trigonal NbMoN [No. 156] by PBEsol → lowest zone-center optical phonon frequency (negative if imaginary) 130.8 1/cm, phonon resistivity ρ$_{ph}$ perpendicular to c at T = 300 K 32.95 uOhm cm, ρ$_{c}$ (phonon-limited, 300 K) 23.68 uOhm cm, λ$_{e}$-ph 1.152, electron MFP at 300 K 2.509 nm
φ-AgIn$_{2}$, (001)-plane biaxial strain: -1% by PBEsol → density of electronic states g(E) within roughly 0.2 eV on either side of the Fermi level 0.390 states/eV per atom, unscreened plasma energy averaged over polarisation directions 8.132 eV, basal-plane Drude plasma energy ħω_p 8.296 eV, c-axis Drude plasma frequency 7.792 eV, orientation-averaged ρλ product 9.335 10⁻¹⁶ Ω m², in-plane ρ$_{0}$ × λ (⊥ c) 9.053 10⁻¹⁶ Ω m²
tetragonal Ga$_{2}$AlP$_{3}$ [No. 119] by PBEsol → D$_{calc}$ 3.551 g/cm³, mean nearest-neighbour distance 2.358 Å, lattice constant a 3.853 Å, c-axis length 16.34 Å, mean bond length between the Ga site and its 4 nearest neighbours 2.357 Å
theta-tantalum nitride [No. 187], [0001] axis strained uniaxially by +4.5% by r2SCAN → lattice constant a 2.916 Å, c-axis length 3.014 Å, D$_{calc}$ 14.58 g/cm³, mean nearest-neighbour distance 2.260 Å, shortest Ta nearest-neighbour distance 2.260 Å, longest Ta bond length in the first coordination shell 2.260 Å; vs expt.: unstrained TaN (B_h, P-6m2): a = 2.936, c = 2.885 Å; unstrained TaN (hexagonal): density = 14.36 g/cm³ (X-ray density)
zinc telluride by PBE → mean atomic volume 29 Å^3/atom; vs expt.: volume = 28.22 Å³/atom (diffraction)
body-centered tetragonal indium, [100] axis strained uniaxially by +1% by PBEsol → λ$_{e}$-ph 0.929, electron MFP at 300 K 9.436 nm; vs expt.: unstrained In (I4/mmm): electron–phonon coupling constant = 0.805 (inversion of superconducting tunnelling spectra)
δ-tungsten mononitride, at the lattice parameters of WC by r2SCAN → density of electronic states g(E) within roughly 0.2 eV on either side of the Fermi level 0.487 states/eV per atom, mean Fermi speed 7.205 10⁵ m/s
D022 tantalum trialuminide, at 6 GPa by r2SCAN → calculated energy band gap 0.0 eV; vs expt.: TaAl3 (I4/mmm) at ambient pressure: band gap = 0 eV (metallic, no gap)
SnGe [F-43m], -1.5% biaxial strain in the (001) plane by GFN1-xTB (tight binding) → mean atomic volume 28 Å^3/atom
monoclinic Ba$_{2}$Mg$_{4}$Sb$_{3}$As [No. 8] by PET-OMAD-S (machine-learned potential) → mean atomic volume 30 Å^3/atom
aluminum, [110] axis strained uniaxially by -0.5% by r2SCAN → density of electronic states g(E) within roughly 0.2 eV on either side of the Fermi level 0.347 states/eV per atom, mean Fermi speed 15.40 10⁵ m/s, unscreened plasma energy averaged over polarisation directions 12.39 eV, orientation-averaged ρλ product 5.306 10⁻¹⁶ Ω m², ΔE vs. the undeformed cell 0.272 meV/atom, σ (uniaxial, tension positive) -0.859 GPa; vs expt.: unstrained Al (Fm-3m): plasma energy = 14.76 eV (Drude parameter), product of resistivity and mean free path = 7.6 10⁻¹⁶ Ω m² (single crystal, by Fuchs' model, residual resistivity against thickness)
trigonal SrMg$_{2}$Sb$_{2}$ [No. 164] by HSE06@PBE → calculated minimum direct energy gap 2.146 eV